DFT results

With revPBE+D3, we obtain for iridarsenite (iridium diarsenide) in #14 a lattice constant a of 6.028 Å, a lattice constant b of 6.064 Å, a lattice constant c of 6.145 Å and a cell angle β of 113.27 degrees. Measurements on it find a = 6.055, b = 6.072, c = 6.159 Å (powder, on the paper's own axes).